Computed values

Ruddlesden–Popper Sr₃Ti₂O₇ [I4/mmm], Pb_{Sr} center (12-fold site), 1 out of 12 by r2SCAN => calculated largest eigenvalue gap in the neighborhood of the Fermi level 2.373 eV, calculated occupied-unoccupied gap 2.373 eV [lab value: undoped Sr3Ti2O7 (layered perovskite, I4/mmm): band gap = 3.2 eV]
hexagonal GdPdSn [P6̄2m] by PBEsol (remark: doubtful: the average over energy may be far from the value at the Fermi level itself, and can even change the other way) => density of states within about 0.4 eV of the Fermi energy 0.633 states/eV per atom, spin polarization near the Fermi level -39.44 %
SrAl2P2 [P63/mmc], Si substituting for Al, 1 in 12 by HSE06 => calculated occupied-unoccupied gap 0.000 eV
zinc-blende AlAs [F-43m] by AM05 => calculated largest eigenvalue gap in the neighborhood of the Fermi level 1.420 eV, calculated occupied-unoccupied gap 1.420 eV [lab value: band gap = 2.16 eV]